Simulation summary

When ordered Sn₀.₅Ge₀.₅ (Pmma) is calculated with DFT (PBEsol), the lattice parameter a is 4.301 Å, the b-axis lattice constant is 4.323 Å, the c is 6.153 Å, the density is 5.554 g/cc, the mean nearest-neighbour (NN) spacing is 2.590 Å and the minimum distance from Sn to its nearest neighbors is 2.647 Å. When Sr3Fe2O5Br2 (I4/mmm) is calculated with DFT-LDA (remark: doubtful: it includes the strain energy of another functional's geometry), the formation energy from the elements is -2.39 eV per atom. We ran DFT-LDA on an ultrathin sheet of WIn₆SSe₄ (remark: doubtful: a label or description may not fit the structure that was computed) and found that its calculated VBM–CBM gap is 0.00 eV. When Y₂MgSe₄ (P6̄m2) is calculated with DFT (PBE), the volume is 32.5 Å³/atom. When Sc₂GeSiO₇ (Cm) is calculated with DFT (PBE), the density is 3.718 g/cc, the mean nearest-neighbour (NN) spacing is 1.764 Å, the lattice parameter a is 6.559 Å, the b-axis lattice constant is 8.691 Å, the c is 4.863 Å and the conventional unit-cell parameter β is 102.8 °. We ran PBEsol+D3(BJ) on GaB3N2P2 (Pmm2) and found that its calculated VBM–CBM gap is 0.49 eV. We ran DFT (PBEsol) on LiCuIn2Se4 (I-4) (-1.5% biaxial strain in the (001) plane) and found that its lattice parameter a is 5.743 Å, its c is 11.94 Å, its density is 5.197 g/cc, its mean nearest-neighbour (NN) spacing is 2.459 Å, its minimum distance from In to its nearest neighbors is 2.598 Å and its maximum first-shell In–neighbour separation r_max is 2.599 Å. We ran DFT (PBEsol) on Ti₂CSi (R3̄m) (biaxially strained by -1.6% in the (0001) plane) and found that its volume is 12.5 Å³/atom. We ran r2SCAN meta-GGA on Mg₃SbBi (P3m1) and found that its min. optical phonon freq. at Γ (imag. as negative) is 67.13 1/cm. When rock-salt InAs (Fm3̄m) is calculated with WC, the N(E) within ~0.2 eV of E_F is 0.564 states/eV per atom, the avg. Fermi velocity v_F is 8.462 10⁵ m/s, the G_VRH is 29.36 GPa, the aggregate Young's modulus Y (VRH) is 77.56 GPa, the C11 is 150.9 GPa and the C12 is 32.88 GPa. When InAs (F-43m) is measured, the shear modulus is 28 GPa and the Young's modulus is 76 GPa (polycrystal). When Ca₂AsF (P3̄m1) is calculated with r2SCAN meta-GGA, the formation energy from the elements is -2.01 eV per atom. We ran DFT (PBE) on ZrSiS (P4/nmm) (biaxially strained by -1.2% in the (001) plane) and found that its min. optical phonon freq. at Γ (imag. as negative) is 130.6 1/cm. We ran DFT (PBE) on NiLiP₂ (P2₁/c) and found that its lattice parameter a is 4.942 Å, its b-axis lattice constant is 4.928 Å, its c is 10.19 Å and its conventional unit-cell parameter β is 114.6 °. We ran optB88-vdW on Co₃Ru₃WTa (P4mm) and found that its volume is 13.2 Å³/atom. When tetragonal perovskite TiBaO₃ is calculated with rev-vdW-DF2, the calculated VBM–CBM gap is 1.76 eV. As measured, it has a band gap of 3.2 eV (tetragonal, approximate). We ran PW91 on BiLi₂SbS₄ (Pmma) (at 1.5 GPa) and found that its calculated VBM–CBM gap is 0.00 eV. When AgCoZr₂ (Amm2) is calculated with PET-OMat-S (machine-learned potential), the min. optical phonon freq. at Γ (imag. as negative) is 93.12 1/cm. When CdHgS2 (R3m) (+1% uniaxial strain along [11-20], other dimensions held) is calculated with Stillinger-Weber (force field), the min. optical phonon freq. at Γ (imag. as negative) is 74.06 1/cm. When NaFeNb2O6 (P4/mmm) is calculated with r2SCAN meta-GGA, the magnetization M is 0.32 μ_B/atom. We ran DFT (PBE) on wurtzite CdSe (P63mc) (remark: doubtful: it includes the strain energy of another functional's geometry) and found that its E − E_ZB is 1.45 meV/atom. We ran PET-OMat-S (machine-learned potential) on AlMn₄CuSe₈ (F4̄3m) and found that its min. optical phonon freq. at Γ (imag. as negative) is 73.28 1/cm. We ran PBE+D3 on Mg2TlAlCl8 (Cmmm) (at 1.5 GPa) and found that its calculated direct band gap is 2.621 eV. When Pt₂AgTi (P4/mmm) is calculated with PET-OMat-S (machine-learned potential), the bulk elastic modulus is 174 GPa. We ran DFT (PBEsol) on PdRb₂C₂ (P3̄m1) (remark: without LO-TO splitting) and found that its maximum zone-center phonon frequency (no LO-TO splitting) is 1823 1/cm. In the lab, PdRb2C2 (P-3m1) shows a highest zone-centre phonon of 1842 cm⁻¹ (powder, Raman). We ran DFT (PBE) on ordered Ta₁.₅Nb₀.₅O₅ (Amm2) (biaxially strained by -1.2% in the (001) plane) and found that its electron effective mass is 0.97 m₀. When MoSSe (P6̄m2) (biaxially strained by +0.8% in the (0001) plane) is calculated with GFN1-xTB (tight binding) (remark: doubtful: it relaxed to a cell whose proportions differ from the given one's by over 8%), the volume is 19.2 Å³/atom. When WO₃ (Pm3̄m) (-3% axial strain in the [110] direction) is calculated with r2SCAN meta-GGA (remark: without LO-TO splitting), the maximum zone-center phonon frequency (no LO-TO splitting) is 642 1/cm. When Ni₂NCl (P4̄m2) is calculated with DFT (PBEsol), the formation energy from the elements is 0.04 eV per atom. We ran DFT (PBEsol) on PbSi₅C₅Sn (Pm) (lattice fixed to that of GeSi₅C₅Sn) and found that its N(E) within ~0.4 eV of E_F is 0.166 states/eV per atom. When Li2TaNbO6 (Pmm2) is calculated with WC, the calculated direct band gap is 1.853 eV. We ran RPBE on MnPTe3 (C2/m) (remark: doubtful: it includes the strain energy of another functional's geometry) and found that its formation energy from the elements is 0.00 eV per atom. We ran DFT (PBEsol) on PbBa₂GeF₁₂ (C2/m) and found that its calculated VBM–CBM gap is 3.44 eV.